First-principles data

AlGaZn3O6 (R3m) | GGA-PBEsol | volume per atom: 10.8 A^3/atom
TaZrK2O6 (Fm-3m) | HSE06 | volume per atom: 13.6 A^3/atom
TeS (P1), -1% (001) biaxial strain | GGA-PBEsol | strain energy: 0.434 meV/atom | average in-plane stress (tensile positive): -0.287 GPa
AlNbPt2 (P4/mmm) | HSE06 | volume per atom: 15.1 A^3/atom
ordered Ga0.75Al0.25N (I-42m), -1.2% (001) biaxial strain | GGA-PBEsol | volume per atom: 11.0 A^3/atom
Ge2TeSe4S2 (C2), -2% uniaxial strain along [010] | rVV10 | volume per atom: 24.4 A^3/atom
Sr2Se3 (I41md) | HSE06 | minimum optical phonon frequency ω_min at the Γ point (imaginary modes negative): 10.63 cm⁻¹
TaNbAg (P4/nmm) | PET-MAD-S 1.6 (machine-learned potential) (remark: without LO-TO splitting) | top zone-centre optical mode: 189 cm⁻¹
BBr3 (P63/m), under 1 GPa | PBEsol+D3 | minimum optical phonon frequency ω_min at the Γ point (imaginary modes negative): 44.06 cm⁻¹
In2Zn2MgSe6 (P1), +1% (100) biaxial strain | r²SCAN | volume per atom: 26.8 A^3/atom
Cu2HgSiSe4 (I-42m), -4.5% biaxial strain in the (001) plane | GGA-PBEsol | minimum optical phonon frequency ω_min at the Γ point (imaginary modes negative): 33.70 cm⁻¹
Zn3CdS4 (P-43m) | r2SCAN+D3(BJ)-ATM | low-frequency dielectric constant: 8.6
Ta8Ge3C (P422) | GGA-PBEsol | DOS within ~0.4 eV of E_F: 0.502 states/eV per atom | G_VRH: 104.2 GPa | VRH-averaged elastic modulus E: 270.8 GPa | second-order elastic constant C11: 366.2 GPa | second-order elastic constant C12: 154.3 GPa | second-order elastic constant C13: 173.2 GPa
ordered Al0.75Ga0.25O (P1) | B3LYP (remark: doubtful: it includes the strain energy of another functional's geometry) | mixing enthalpy with respect to Imm2 GaO and Imm2 AlO: -31.55 meV/atom
In3AlAsP3 (Pmm2) | PET-OMAD-S (machine-learned potential) | volume per atom: 24.7 A^3/atom
Al2GaN3 (P-3m1), under 8 GPa | mTASK | calculated minimum direct energy gap: 6.255 eV; vs observed: Al2GaN3 (alloy, P63mc): band gap = 4.87 eV (film, optical transmittance and reflectance)
CaLi2SiSe4 (I-4) | PET-MAD-S 1.6 (machine-learned potential) | bulk modulus B: 31 GPa
CoW2Ti (Imm2) | HSEsol | volume per atom: 14.5 A^3/atom
HfOs4Pt (F-43m) | GGA-PBEsol | volume per atom: 15.8 A^3/atom
NbTaBaO6 (Cm) | r²SCAN (remark: doubtful) | m_h* (harmonic average over directions): 1.372 m₀
ZnLiN (R3m) | LDA | formation enthalpy: -0.38 eV/atom; vs observed: ZnLiN (F-43m): formation enthalpy = -137 kJ/mol, or -0.475 eV/atom (powder, high-temperature oxide melt drop solution calorimetry)
Ga2AlNAs2 (Imm2) | SevenNet-l3i5 (machine-learned potential) (remark: without LO-TO splitting) | top zone-centre optical mode: 474 cm⁻¹
BaSiCl5F (I4mm) | PET-MAD-S 1.6+D3(BJ) (machine-learned potential) | formation enthalpy: -2.09 eV/atom
RuMo3 (P4/mmm) | HSE06 | DOS within ~0.2 eV of E_F: 0.974 states/eV per atom | mean Fermi velocity ⟨v_F⟩: 4.052 10⁵ m/s